{"formula": "Si3C2Ge", "sg": "C222_1", "case": "(110) surface plane, film 13.7 angstroms in thickness", "xc": "GGA-PBE", "calculated smallest direct gap [eV]": 0.742}
{"formula": "B1 aluminum nitride", "case": "(001) surface plane, film 10.1 angstroms in thickness", "xc": "HSE06", "calculated smallest direct gap [eV]": 4.321, "experimental value": "AlN (F-43m): smallest direct gap = 5.93 eV (film, spectroscopic ellipsometry)"}
{"formula": "InNaSe2", "sg": "R-3m", "case": "(11-20) surface plane, film 6.0 angstroms in thickness", "xc": "HSE06@PBE", "calculated smallest direct gap [eV]": 1.823}
{"formula": "HfTiO4 (hafnium titanate)", "sg": "I-4m2", "xc": "HSE06", "calculated smallest direct gap [eV]": 3.908}
{"formula": "orthorhombic germanium monosulfide", "sg": "Pnma", "case": "ultrathin sheet, 4 ML", "xc": "HSE06@PBE", "calculated smallest direct gap [eV]": 1.939, "experimental value": "bulk GeS (Pnma): smallest direct gap = 1.59 eV (single crystal, 295 K, photoreflectance)"}
{"formula": "ZnHgSeTe", "sg": "P3m1", "case": "(11-20) surface plane, film 6.4 angstroms in thickness", "xc": "r²SCAN", "calculated smallest direct gap [eV]": 1.822}
{"formula": "zinc-blende MgSe", "sg": "F-43m", "case": "(110) surface, 6.3 Å film", "xc": "HSE06@PBE", "calculated smallest direct gap [eV]": 3.647, "experimental value": "bulk MgSe (zinc blende, F-43m): band gap = 4.05 eV (300 K)"}
{"formula": "Al3PAs2", "sg": "I-4m2", "case": "(100) surface plane, film 9.9 angstroms in thickness", "xc": "HSE06@PBE", "calculated smallest direct gap [eV]": 1.806}
{"formula": "rock salt calcium sulfide", "sg": "Fm-3m", "case": "(001) surface plane, film 5.6 angstroms in thickness", "xc": "HSE06", "calculated smallest direct gap [eV]": 3.790, "experimental value": "bulk CaS (NaCl structure, Fm-3m): smallest direct gap = 5.34 eV (2 K, at X)"}
{"formula": "Ge2STe", "sg": "Cm", "case": "(010) surface plane, film 11.9 angstroms in thickness", "xc": "LDA", "calculated smallest direct gap [eV]": 0.826}
{"formula": "MoW2S3Se3", "sg": "Cm", "xc": "SCAN", "calculated smallest direct gap [eV]": 1.579}
{"formula": "BiSb3Te6", "sg": "Pm", "xc": "HSE06", "calculated smallest direct gap [eV]": 0.272, "experimental value": "BiSb3Te6 (alloy, R-3m): band gap = 0.17 eV (FTIR absorption edge)"}